Q: What does DFT (PBEsol) give for hafnium zirconium oxide (Hf$_{3}$ZrO$_{8}$) [Amm2] (+3% uniaxial strain along [001]) (remark: doubtful)?
A: The static dielectric constant ε$_{0}$ is 94.8.

Task: estimate the DFT (PBE) result for sodium lutetium sulfide (NaLuS$_{2}$) [R$\bar{3}$m] (+3% uniaxial strain along [1-100]).
Answer: average volume per atom 22.4 A^3/atom
When unstrained NaLuS2 (R-3m) is measured, the volume is 21.49 Å³/atom (293 K, diffraction).

Task: estimate the DFT (PBE) result for Ge5SSeTe3 [Cm] (+3% strain along the [010] axis, no transverse cell relaxation).
Answer: electron effective mass 0.24 m0

Q: What does r2SCAN meta-GGA give for potassium sodium selenide (K$_{5}$NaSe$_{3}$) [P$\bar{6}$2m]?
A: The length of lattice vector a is 8.931 Å, the unit cell dimension c is 4.739 Å, the density is 2.310 g/cm³ and the ⟨d$_{NN}$⟩ is 3.074 Å.

Q: What does r2SCAN meta-GGA give for K$_{3}$PCl$_{6}$ [Fm$\bar{3}$m]?
A: The density is 2.003 g/cm³, the ⟨d$_{NN}$⟩ is 2.726 Å, the length of lattice vector a is 10.62 Å and the mean distance between the phosphorus site and the 6 closest atoms is 2.405 Å.

Q: What does r2SCAN+rVV10 give for BeBrCl [Pbam] (-3% uniaxial strain along [001])?
A: The electron effective mass is 0.55 m0.

Task: estimate the DFT (PBEsol) result for FeO [Fm-3m] (+3% uniaxial strain along [111]).
Answer: length of lattice vector a 4.256 Å, density 6.196 g/cm³, ⟨d$_{NN}$⟩ 2.128 Å, shortest bond length from Fe to its first coordination sphere 2.128 Å, d$_{max}$ from Fe to its first coordination shell 2.128 Å and average lateral strain -1.264 %
Measurements on unstrained FeO (Fm-3m) find a density of 6 g/cm³ (300 K). Measurements on unstrained FeO (wüstite, rock-salt, Fm-3m) find a = 4.31 Å (non-stoichiometric, iron-deficient).

Q: What does r2SCAN meta-GGA give for L12 Pt$_{3}$Zn [Pm$\bar{3}$m] (remark: doubtful)?
A: The Fermi-surface average of v$_{F}$ is 4.219 10⁵ m/s.